Simulation summary

| Formula | Symmetry | System | experiment | Functional | Remark | Volume per atom [Å³ per atom] |
|---|---|---|---|---|---|---|
| ScPdLiAl | I-4m2 | - | - | MACE-MPA-0 (machine-learned potential) | - | 16.1 |
| Ca2PdAu3In2 | P3m1, no. 156 | at 2 GPa | - | PBEsol | - | 20.7 |
| MoFe2Ni5 | I4/mmm, no. 139 | - | - | PBEsol | doubtful | 11.1 |
| Cs3RbOBr2 | Immm, no. 71 | - | - | PBEsol | - | 39.9 |
| Ag3HfBr7 | Cm, no. 8 | - | - | PBEsol | - | 32.3 |
| SiP | R3m | - | SiP (Cmc21): volume = 20.64 Å³/atom (293 K, diffraction) | r2SCAN+D3(BJ)+SOC | - | 20.3 |
| CsGa6 | Pm-3m, no. 221 | - | - | vdW-DF2 | - | 36.7 |
| Al6PAs2Sb3 | Cm | - | - | r²SCAN | - | 25.6 |
| GeSe2 | Pbcn, no. 60 | - | - | PET-OMat-S (machine-learned potential) | - | 25.1 |
| GaBiTe2 | P-1, no. 2 | - | - | PBEsol | - | 29.5 |
| Nb4VB6 | Cmmm, no. 65 | - | - | r²SCAN | - | 10.5 |
| MgNbCo2 | Fm-3m, no. 225 | - | - | LDA | doubtful | 12.8 |